- MnAl2Ge (Cmcm), +3% biaxial strain in the (010) plane: DFT-PBEsol V/N 14.4 Å3/atom
- intermetallic Mg$_{4}$Ta$_{2}$Pd$_{3}$Ir$_{3}$ (P4/mmm, no. 123): PET-OMat-S (machine-learned potential) (remark: without LO-TO splitting) ω$_{max}$(Γ) 321 cm⁻¹
- Eu2MgH6 (P-3m1): DFT-r2SCAN magnetic moment per atom 1.56 Bohr magnetons per atom
- DyCu2Si2 (I4/mmm), uniaxial strain ∥ [001]: -1%: MS-B86bl (remark: doubtful: the cells may be in different spin or electronic states, so their differences needn't come from the stated change) magnetic moment per atom 0.93 Bohr magnetons per atom
- CsH5P2O8 (P-1), +1.5% biaxial strain in the (100) plane: GW (G₀W₀@r²SCAN) calculated smallest direct gap 8.891 eV
- rubidium calcium lead bromide (Rb$_{2}$CaPbBr$_{6}$) (Fm$\bar{3}$m, no. 225): DFT-PBEsol V/N 38.1 Å3/atom
- CrRhPtPd (P4mm): DFT-r2SCAN a-axis lattice constant 2.714 Å, length of lattice vector c 7.735 Å, crystallographic density D$_{x}$ 13.30 g/cm3, mean nearest-neighbour distance 2.653 Å, minimum first-shell coordination distance d$_{min}$ of Pd 2.714 Å, longest Pd–neighbour distance in the first coordination sphere 2.839 Å
- A15 V$_{3}$Sn: r²SCAN+SOC electronic density of states near the Fermi level (within about 0.2 eV) 1.425 states/eV per atom
- silver tantalum niobium sulfide (Ag$_{6}$TaNbS$_{8}$) (P$\bar{4}$m2, no. 115): DFT (LDA) hole effective mass m$_{h}$* harmonically averaged over directions 0.791 m_e
- intermetallic Fe$_{5}$Co$_{2}$ (C2/m, no. 12): DFT-PBEsol a-axis lattice constant 8.856 Å, unit cell dimension b 2.799 Å, length of lattice vector c 6.273 Å, crystallographic density D$_{x}$ 8.572 g/cm3, mean nearest-neighbour distance 2.419 Å, angle β between the conventional lattice vectors a and c 98.23 degrees
- NiAs-type BaO: DD-r²SCANH calculated smallest direct gap 4.577 eV, median of the optical transition energies 10.03 eV [experimental value: BaO (NaCl type, Fm-3m): smallest direct gap = 3.98 eV (single crystal, 2 K, direct gap at X point)]
- Ta2ReTe3S3 (Cm): DFT (LDA) (remark: doubtful: it includes the strain energy of another functional's geometry) formation energy -0.62 eV atom⁻¹
- Chevrel-phase Mo$_{3}$S$_{4}$, under an applied pressure of 9 GPa: DFT-PBEsol V/N 17.0 Å3/atom [experimental value: Mo3S4 (R-3) at ambient pressure: volume = 18.99 Å³/atom (diffraction)]
- magnesium scandium nitride (Mg$_{4}$Sc$_{2}$N) (I4/mmm, no. 139): DFT-r2SCAN bulk modulus 59 GPa
- B$_{7}$N$_{5}$P$_{2}$ (R3m, no. 160): DFT-PBEsol V/N 7.3 Å3/atom
- intermetallic PuIn$_{2}$ (Fd$\bar{3}$m, no. 227): DFT-PBEsol a-axis lattice constant 8.382 Å, crystallographic density D$_{x}$ 10.69 g/cm3, mean nearest-neighbour distance 3.134 Å
- KRbU2O6 (Fm-3m), +2% uniaxial strain along [111]: DFT-HSE06 maximum local spin moment 0.876 Bohr magnetons
- CH$_{7}$Ga$_{3}$O (P$\bar{1}$, no. 2), (010) in-plane biaxial strain of -2.4%: r²SCAN0 calculated smallest direct gap 4.692 eV
- titanium manganese oxide (TiMnO$_{4}$) (P2$_{1}$/c, no. 14), (001) in-plane biaxial strain of -2%: DFT-HSE06 calculated smallest direct gap 2.281 eV, maximum local spin moment 2.874 Bohr magnetons
- intermetallic Mg$_{2}$CoZn$_{3}$ (R$\bar{3}$m, no. 166), +1.2% shear, axes [11$\bar{2}$0] and [1$\bar{1}$00]: HISS calculated band gap 0.00 eV
- intermetallic PtCu$_{2}$Al (P4/mmm, no. 123): EAM (force field) (remark: doubtful: it relaxed to a cell whose proportions differ from the given one's by over 8%) bulk modulus 126 GPa
- Fe2Au6Ni (C2/m): DFT-PBEsol average distance from the Ni site to its 12 nearest neighbors 2.726 Å
- scandium hafnium gold silicide (ScHfAu$_{4}$Si$_{2}$) (Amm2, no. 38): vdW-DF3-opt2 formation energy -0.48 eV atom⁻¹
- intermetallic Fe$_{2}$Sn (P$\bar{3}$m1, no. 164), magnetic ordering: ferromagnetic: DFT-PBEsol magnetic moment per atom 1.23 Bohr magnetons per atom
- magnesium lead sulfide (MgPb$_{3}$S$_{4}$) (C2/m, no. 12), (001) in-plane biaxial strain of +2%: DFT-HSE06 a-axis lattice constant 13.84 Å, unit cell dimension b 4.159 Å, length of lattice vector c 7.094 Å, crystallographic density D$_{x}$ 6.404 g/cm3, mean nearest-neighbour distance 2.724 Å, minimum first-shell coordination distance d$_{min}$ of Mg 2.611 Å
- In$_{2}$Al$_{5}$As$_{4}$Sb$_{3}$ (R3m, no. 160): SOGGA calculated band gap 0.00 eV
- L10 CoPt (P4/mmm), +1.5% biaxial strain in the (001) plane: MEAM (force field) strain-induced change in total energy 5.492 meV/atom, average in-plane stress (σ$_{xx}$ + σ$_{yy}$)/2 (tensile > 0) 4.228 GPa
- intermetallic Co$_{6}$NiPd (Pm, no. 6), Pm-type order, 56% pairs of dissimilar atoms: SevenNet-0 (machine-learned potential) V/N 11.4 Å3/atom
- PbSe (P63mc): DFT (LDA) V/N 29.3 Å3/atom [experimental value: PbSe (Fm-3m): volume = 28.67 Å³/atom (298 K, diffraction)]
- intermetallic Ca$_{2}$Rh$_{3}$Pt (R$\bar{3}$m, no. 166), under an applied pressure of 2.5 GPa: DFT (LDA) V/N 16.7 Å3/atom
- MnGeSe$_{4}$ (C2/m, no. 12), magnetic ordering: ferromagnetic: r²SCAN+rVV10 V/N 21.9 Å3/atom
- barium copper tin sulfide (BaCu$_{2}$SnS$_{4}$) (I222, no. 23): PET-OMat-S (machine-learned potential) V/N 24.9 Å3/atom